Mo$_{2}$CoNiP$_{2}$ in No. 189, at a pressure of 6 GPa by RPBE => density of electronic states g(E) within roughly 0.4 eV on either side of the Fermi level 0.624 states/eV per atom
hexagonal Mg$_{2}$Ni in No. 180, at a pressure of 15 GPa by DFT-r2SCAN => density of electronic states g(E) within roughly 0.4 eV on either side of the Fermi level 0.409 states/eV per atom
E-phase TiNiSi, uniaxially strained by -3% along [010] by DFT-PBE => density of electronic states g(E) within roughly 0.4 eV on either side of the Fermi level 0.540 states/eV per atom, strain energy 7.123 meV atom⁻¹, uniaxial normal stress (compression negative) -5.516 GPa
CoGe$_{2}$ (cobalt digermanide) in No. 64 by DFT-PBE => density of electronic states g(E) within roughly 0.4 eV on either side of the Fermi level 0.404 states/eV per atom
Mn3PtN in R-3m by DFT-r2SCAN => density of electronic states g(E) within roughly 0.4 eV on either side of the Fermi level 0.754 states/eV per atom, largest single-site spin moment (m$_{max}$) 3.168 μ_B
AuMnSb in I-4m2 by LAK => density of electronic states g(E) within roughly 0.4 eV on either side of the Fermi level 0.127 states/eV per atom, largest single-site spin moment (m$_{max}$) 4.370 μ_B [lab value: AuMnSb (F-43m): ordered moment = 4.2 μB (for Mn)]
HfZr$_{2}$TiSi$_{4}$ in No. 6, +2% [001] uniaxial strain, lateral dimensions fixed by DFT-PBE => density of electronic states g(E) within roughly 0.4 eV on either side of the Fermi level 0.364 states/eV per atom, strain energy 5.982 meV atom⁻¹, uniaxial normal stress (compression negative) 5.560 GPa
NbVO$_{4}$ in No. 109 by vdW-DF-cx => density of electronic states g(E) within roughly 0.4 eV on either side of the Fermi level 0.406 states/eV per atom, spin polarization P close to the Fermi level 75.39 %, largest single-site spin moment (m$_{max}$) 1.566 μ_B